Computed values

La2Pd4As3Te (C222)
functional: r2SCAN-L
density of states N(E) averaged over approximately E_F ± 0.4 eV: 0.469 states/eV per atom

Ba4PBiO (I4mm), (100) surface, 10.2 Å film
functional: MACE-MPA-0 (machine-learned potential)
specific surface energy: 0.3 J/m^2

AlWTi2 (P4/mmm)
functional: hybrid DFT (HSE06)
density of states N(E) averaged over approximately E_F ± 0.4 eV: 0.429 states/eV per atom

SrTl2O2 (R-3m), sheet, 2 layers
functional: HISS
theoretical smallest valence-to-conduction band gap at the same k-point: 2.968 eV

Hf2Ge (I4/mcm), Pt at the Ge position, 1 in 8
functional: DFT-PBEsol
density of states N(E) averaged over approximately E_F ± 0.4 eV: 0.642 states/eV per atom

Zn2Au2Pd5 (C2/m)
functional: DFT (r2SCAN)
density of states N(E) averaged over approximately E_F ± 0.2 eV: 0.394 states/eV per atom

Nb10Ta (C2/m)
functional: PET-MAD-S 1.6 (machine-learned potential)
lowest optical phonon frequency at Γ (imaginary shown as negative): 68.77 1/cm

VMoS4, two-dimensional crystal
functional: vdW-DF3-opt2
work function φ: 6.2 eV

(110) Pt4V surface (I4/m), 13.0 Å film
functional: rMS-RPBEl
work function φ: 4.9 eV

Al (aluminium) (I4/mmm), (110) surface plane, 22.0 Å film
functional: AM05
work function φ: 4.1 eV
expt.: Al (fcc, Fm-3m): work function 4.28 eV ((110) face)

RhRu4Ti5 (P4/mmm)
functional: r2SCAN+SOC
density of states N(E) averaged over approximately E_F ± 0.2 eV: 0.395 states/eV per atom

Pt2Co (Cmcm)
functional: DFT (r2SCAN)
net magnetization: 0.9 Bohr magnetons per atom